Benchmark for C9H7BrN2O4 (P21)

### Volume
| source | value | notes |
|---|---|---|
| experiment | 11.39 Å³/atom | 296 K, diffraction |
| r2SCAN+rVV10 | 10.59 Å³/atom | calculated |